Rh2Sb (Pnma): theory against experiment

Volume. Calculations give 15.93 Å³/atom with r2SCAN+rVV10, 16.08 Å³/atom with DFT (r2SCAN), 16.4 Å³/atom with PET-OMat-S (machine-learned potential), 15.91 Å³/atom with r2SCAN+D3(BJ)-ATM, 16.42 Å³/atom with DFT (PBE) and 15.74 Å³/atom with DFT (PBEsol). Experiment gives 15.89 Å³/atom (diffraction).

Melting point. Calculations give 1554 K with PET-MAD, by thermodynamic integration, by a universal potential. In the lab it is 1440 °C, or 1713 K (congruent, approximate).